Computed values

* Pb2MoWO8 in I-4, tetragonal: PBEsol calculated lowest direct bandgap 2.848 eV
* Rb2SrSn2S4 in C2/m, monoclinic: r2SCAN calculated lowest direct bandgap 1.211 eV
* 3R-AgAlO2, -2.4% uniaxial strain along [1-100]: HSE06 calculated lowest direct bandgap 4.139 eV, energy difference ΔE with respect to the unstrained lattice 5.947 meV per atom, uniaxial tensile stress (negative in compression) -7.116 GPa
* Hg2STe in Pmc21, on the lattice of Pb2STe: HSE06 calculated lowest direct bandgap 0.491 eV
* C8H7SbTe2 in P21, monoclinic: vdW-DF2 calculated lowest direct bandgap 0.771 eV
* TiNiGe half-Heusler, +2.4% uniaxial strain along [111]: PBEsol calculated lowest direct bandgap 1.218 eV
* Sr2LuO3F in P4/nmm, tetragonal, on the lattice of Sr2ScO3F: optPBE-vdW calculated lowest direct bandgap 2.958 eV
* NaInO2 in R-3m, rhombohedral, -2.4% uniaxial strain along [1-100], other dimensions held: PBEsol calculated lowest direct bandgap 2.123 eV; vs measured: unstrained NaInO2 (rhombohedral delafossite, R-3m): band gap = 3.9 eV (powder, diffuse reflectance spectroscopy)
* NaBaTiBiO6 in F-43m, cubic, -1% biaxial strain in the (001) plane: HSE06 (remark: doubtful: two programs disagree under PBEsol) calculated lowest direct bandgap 2.497 eV
* NaBaLaBr6 in P3, trigonal, -1% biaxial strain in the (0001) plane: HSE06 calculated lowest direct bandgap 5.225 eV, energy difference ΔE with respect to the unstrained lattice 0.742 meV per atom, direction-averaged in-plane stress σip (positive for tension) -0.383 GPa
* CaZnOTe in P63mc, hexagonal: HSE06 calculated lowest direct bandgap 2.534 eV
* Ga5PAs4 in Imm2: r2SCAN+rVV10 calculated lowest direct bandgap 1.163 eV; vs measured: Ga5PAs4 (alloy, F-43m): band gap = 1.62 eV (300 K)
* C4H8N2O2Se in P-1, triclinic: LDA calculated lowest direct bandgap 2.481 eV
* CaSnO3 in P4/mbm, tetragonal, on the lattice of CaZrO3: N12-SX calculated lowest direct bandgap 3.867 eV, median energy of optical transitions 9.997 eV
* CdBe7S5Se3 in P3m1, trigonal: PBEsol calculated lowest direct bandgap 1.917 eV
* Sb2TeO6 in Ccce, orthorhombic: HSE06 calculated lowest direct bandgap 2.455 eV, median energy of optical transitions 7.183 eV
* akimotoite (MgSiO3) in R-3: mBJ calculated lowest direct bandgap 8.312 eV; vs measured: MgSiO3 (enstatite, Pbca): band gap = 8.8 eV (300 K, normal-incidence specular reflectance)
* SrTaH7 in P21/m, monoclinic, at 12 GPa: HSEsol calculated lowest direct bandgap 1.909 eV
* MgSn5Se6 in C2/m, monoclinic, +3.6% shear strain between [100] and [010]: HSE06 calculated lowest direct bandgap 0.645 eV, energy difference ΔE with respect to the unstrained lattice 2.241 meV per atom, shear stress τ 0.797 GPa
* Ge6S3Se2Te in Cm, monoclinic: mTASK calculated lowest direct bandgap 0.557 eV
* C3H5N9 in P-1, triclinic, +2% biaxial strain in the (001) plane: HSE06+D3 calculated lowest direct bandgap 4.820 eV, energy difference ΔE with respect to the unstrained lattice 0.627 meV per atom, direction-averaged in-plane stress σip (positive for tension) 0.766 GPa
* Mg2Zn2Se3Te in P3m1, trigonal: WC calculated lowest direct bandgap 0.577 eV
* chalcopyrite ZnSiP2 in I-42d, tetragonal, -2.4% biaxial strain in the (110) plane, other dimensions held: r2SCAN calculated lowest direct bandgap 1.286 eV; vs measured: unstrained ZnSiP2 (chalcopyrite, I-42d): smallest direct gap = 2.96 eV (298 K, at Gamma)
* C7H9NO2S in P1, triclinic, at 2 GPa: DD-RSH-CAM calculated lowest direct bandgap 6.783 eV
* Sn5SSe3Te in I4mm, tetragonal, +2% uniaxial strain along [001], other dimensions held: HSE06 calculated lowest direct bandgap 0.325 eV, energy difference ΔE with respect to the unstrained lattice 2.409 meV per atom, uniaxial tensile stress (negative in compression) 1.319 GPa
* LiBC in P63/mmc: PBEsol calculated lowest direct bandgap 1.340 eV
* chalcopyrite CuAlS2, -2% biaxial strain in the (110) plane: GLLB-SC calculated lowest direct bandgap 3.686 eV; vs measured: unstrained CuAlS2 (chalcopyrite, I-42d): band gap = 3.5 eV (298 K)
* Ga3AlP2As2 in Fmm2, orthorhombic, +0.5% biaxial strain in the (100) plane: DD-r2SCANH calculated lowest direct bandgap 2.132 eV
* Au2GaAsSe4 in I-4, tetragonal, on the lattice of Ag2GaAsSe4: r2SCAN calculated lowest direct bandgap 0.922 eV
* Cd2Mg8Se3STe6 in Pm, monoclinic: SCAN0 calculated lowest direct bandgap 2.811 eV
* Sr3MgFe2O9 in P-3m1, trigonal, -4.5% biaxial strain in the (0001) plane: HSE06 calculated lowest direct bandgap 1.997 eV, maximum local spin moment 2.683 Bohr magnetons
* C10Br8N2 in P21/c, monoclinic, at 2 GPa: DD-RSH-CAM calculated lowest direct bandgap 4.418 eV